First-principles data

Compound & Space group & System & measured & Functional & Remark & Magnetic moment [Bohr magnetons per atom] \\
\hline
HfCrCN & P3m1, No. 156 & - & - & r2SCAN & not the ground state & 0.6 \\
Mg2Co2N & P4/mmm, No. 123 & - & - & PBE & not the ground state & 0.3 \\
Cu2MnSnSe2S2 & Fmm2, No. 42 & periodic 1/1 multilayer & - & RPBE & - & 0.6 \\
CrPI & - & atomically thin sheet, two monolayers stacked with a 180° twist, phosphorus above chromium & - & rSCAN & - & 0.7 \\
TiCo2Al & P4/mmm, No. 123 & - & TiCo2Al (L2_1, Fm-3m): saturation moment per atom = 0.177 μB & PBEsol & - & 0.2 \\
FePt2Ni & P4/mmm, No. 123 & - & - & PW91 & - & 1.2 \\
α-FeSO4 & Cmcm, No. 63 & - & - & LDA+U & - & 0.7 \\
FeCoNi & Pmm2, No. 25 & periodic 1/1 multilayer & Fe0.3333Co0.3333Ni0.3333 (alloy, Fm-3m): saturation moment per atom = 1.7 μB (5 K, SQUID magnetometry) & r2SCAN & - & 1.8 \\